[r2SCANh] thortveitite-type In2Ge2O7 (C2/m): mean atomic volume = 12.9 Å³/atom; vs measured: volume 12.54 Å³/atom (diffraction)
[r²SCAN] orthorhombic Fe3B (Pnma), (010) surface: surface energy γ = 2.83 J m-2
[HSE06] ZnAl₂GeN₄ (I-42m, tetragonal): calculated band gap = 4.27 eV
[AFQMC on cohesion (with the RPA's size correction)] Sr2CaF6 (Immm): AFQMC atomization energy per atom = 5.365 eV per atom, correlation share of E_coh = 23 %
[r²SCAN] MnOs (Pm-3m, cubic): magnetic moment per atom = 1.51 Bohr magnetons per atom
[HSE06] Nd₂Zr₃O₈Br₂ (Pbcn, orthorhombic) (remark: 4f levels left out): calculated band gap = 5.03 eV
[r²SCAN] Co₂MnSn (F-43m, cubic): modulus of rigidity (G) = 31 GPa, modulus of elasticity = 85 GPa
[r²SCAN] cubic perovskite BaMoO₃, (110) slab: surface energy γ = 1.40 J m-2